Calculated properties

formula, space group, functional, remark, formation energy from the elements [eV per atom], experiment
beta-Si3N4, -, PBE+D3(BJ), doubtful: it includes the strain energy of another functional's geometry, -1.12, "formation enthalpy = -828 kJ/mol, or -1.226 eV/atom (powder, 298.15 K, fluorine combustion calorimetry)"
Cs2KVF6, R-3m, PBE+U, -, -3.20, -